At the DFT-PBE level, WZrC2 (space group R-3m) shows a density of states within about 0.2 eV of the Fermi level of 0.293 states/eV per atom and a mean Fermi velocity of 5.845 10⁵ m/s.
According to DFT-PBE, NbTa3CN3 (space group Cm) (external pressure of 6 GPa) has a volume of 13.0 Å³/atom.
At the DFT-PBE level, NbTaLiNaO6 (space group R3) (+3.6% uniaxial deformation along [0001], cell otherwise fixed) (remark: doubtful) shows a mean electron effective mass of 2.89 m_e.
According to DFT-PBE, NaH6TeO6F (space group R3) (under uniaxial strain of -0.8% in the [0001] direction) (remark: doubtful) has a hole mass (harmonic mean over directions) of 6.088 m_e.
According to MACE-MPA-0 (machine-learned potential), Ti2PbBaO6 (space group Amm2) has a volume of 13.3 Å³/atom.
At the DFT-PBEsol level, AlCoRhTi (space group Pmmm) shows a density of states within about 0.2 eV of the Fermi level of 0.681 states/eV per atom, a mean Fermi velocity of 2.904 10⁵ m/s, a spin polarisation near the Fermi level of 21.54 %, a largest spin moment on one atom of 0.539 μB, a Drude plasma energy (mean over directions) of 3.977 eV and a resistivity times mean free path, ρλ (mean over directions) of 11.89 10⁻¹⁶ Ω m².
Experiment gives unstrained SrCd2Sb2 (P-3m1) a = 4.709, c = 7.822 Å (diffraction). According to DFT-PBE, SrCd2Sb2 (space group P-3m1) (+1.5% biaxial strain in the (10-10) plane) has a lattice constant c of 8.013 Å, a density of 5.760 g/cm³, a mean distance to the nearest neighbour of 3.014 Å, a shortest distance from Sb to its first shell of neighbours of 2.914 Å, a longest distance from Sb to its first shell of neighbours of 3.439 Å and a strain normal to the (10-10) plane of -0.978 %.
In experiments on Bi2Te3 (R-3m), the C33 is 47.68 GPa (single crystal, 300 K, sound velocity) and the C44 is 25 GPa (Brillouin scattering near the c axis). According to PBE+D3(BJ), Bi2Te3 (space group R-3m) has an elastic constant C33 of 48.03 GPa, an elastic constant C44 of 34.46 GPa and a Poisson's ratio (Hill average) of 0.241.
According to DFT-PBEsol, Sc4AlN5 (space group R-3m) (+1.2% biaxial strain in the (0001) plane) has a strain normal to the (0001) plane of -0.501 %.
At the DFT-PBE level, Sn2PbBaO6 (space group P4/mmm) shows a mean electron effective mass of 0.21 m_e.
According to DFT-PBE, a sheet of CdGeI4 has a formation energy of -0.65 eV/atom.
According to LAK, cubic SrRuO3 (space group Pm-3m) (at 7.5 GPa) (remark: doubtful) has a density of states within about 0.2 eV of the Fermi level of 0.214 states/eV per atom.
According to Tersoff (force field), SiC2 (space group P-3m1) (-0.5% biaxial strain in the (0001) plane) has a lowest optical phonon at the zone centre (negative if imaginary) of 270.1 cm⁻¹.
At the DFT-PBEsol level, In4GaAlSb6 (space group Cm) (+2% uniaxial strain along [100]) shows a volume of 32.9 Å³/atom.
According to vdW-DF-cx, ScAlN2 (space group R-3m) (+1% biaxial strain in the (11-20) plane) has a hole mass (harmonic mean over directions) of 0.490 m_e, an energy relative to the unstrained cell of 3.187 meV/atom and a mean in-plane stress, positive in tension of 5.107 GPa.
At the vdW-DF-cx level, Ge2S2SeTe (space group P3m1) shows a theoretical band gap of 0.00 eV.
In experiments on unstrained CdSe (P63mc), the volume is 28.05 Å³/atom (diffraction). At the PBE+D3(BJ) level, zinc blende CdSe (+0.75% isotropic strain within the (111) plane) shows a volume of 28.9 Å³/atom.
At the r2SCAN+rVV10 level, Al2PBr (space group P4/mmm) shows a density of states within about 0.2 eV of the Fermi level of 0.340 states/eV per atom and a mean Fermi velocity of 9.793 10⁵ m/s.
At the DFT-PBE level, Na3VO4 (space group I-42m) (on the lattice of Ag3VO4) shows a mean electron effective mass of 2.50 m_e.
In experiments on Cu (Fm-3m), the volume is 11.58 Å³/atom (diffraction). At the RPBE level, Cu (space group Fm-3m) shows a volume of 12.4 Å³/atom.
According to hybrid DFT (HSE06), NbTa2VO8 (space group Imm2) has a largest spin moment on one atom of 1.856 μB.
At the PBE+U level, Rb4Fe3O6 (space group C2/m) shows a volume of 20.4 Å³/atom.
According to MACE-MPA-0 (machine-learned potential), GaAuMn2 (space group P4/mmm) has a formation energy of -0.05 eV/atom.
According to DFT-PBEsol, NbW2RuO8 (space group Cmmm) (external pressure of 6 GPa) has a lattice constant a of 6.818 Å, a lattice constant b of 6.864 Å, a lattice constant c of 5.541 Å, a density of 8.832 g/cm³, a mean distance to the nearest neighbour of 1.959 Å and a shortest distance from Ru to its first shell of neighbours of 1.927 Å.
According to r2SCAN+SOC, Ru3LaSi2 (space group P6/mmm) (+3% uniaxial deformation along [0001], cell otherwise fixed) (remark: doubtful: it relaxed to a cell whose proportions differ from the given one's by over 8%) has a density of states within about 0.2 eV of the Fermi level of 0.491 states/eV per atom, an energy relative to the unstrained cell of 13.52 meV/atom and a uniaxial stress, positive in tension of 7.533 GPa.
At the DFT-PBE level, a freestanding sheet of SnZrS4 shows an ionization energy of 6.58 eV.
According to SevenNet-l3i5+D3(BJ) (machine-learned potential), Sn2GeSiO8 (space group Imm2) (-3.6% biaxial strain in the (001) plane) has a volume of 10.1 Å³/atom.
At the PBE+D3(BJ) level, TiPt3SSe7 (space group P3m1) (-1.2% biaxial strain in the (11-20) plane) shows a lattice constant a of 3.670 Å, a lattice constant c of 20.16 Å, a density of 8.522 g/cm³, a mean distance to the nearest neighbour of 2.499 Å, a shortest distance from Ti to its first shell of neighbours of 2.457 Å and a longest distance from Ti to its first shell of neighbours of 2.619 Å.
At the DFT-PBE level, Co3Mo (space group P-6m2) shows a density of 9.285 g/cm³, a mean distance to the nearest neighbour of 2.501 Å, a lattice constant a of 2.611 Å, a lattice constant c of 8.261 Å and a mean distance from the Co site to its 12 nearest neighbours of 2.569 Å.
At the AM05 level, InB3P4 (space group P-43m) (remark: without LO-TO splitting) shows a highest zone-center phonon frequency of 657 cm-1.
At the DFT-PBE level, ordered Hg0.5Zn0.5Se (space group P3m1) (+1.6% isotropic strain within the (10-10) plane) shows a volume of 27.4 Å³/atom.
When unstrained Cr2NiO4 (Fddd) is measured, the ordered moment is 1.83 μB (for Ni, 2 K, neutron powder diffraction). At the DFT-PBEsol level, Cr2NiO4 (space group Fd-3m) (under uniaxial strain of -2.25% in the [001] direction) shows a density of states within about 0.4 eV of the Fermi level of 0.511 states/eV per atom, a spin polarisation near the Fermi level of 97.34 %, a largest spin moment on one atom of 2.238 μB, an energy relative to the unstrained cell of 1.318 meV/atom and a uniaxial stress, positive in tension of -2.039 GPa.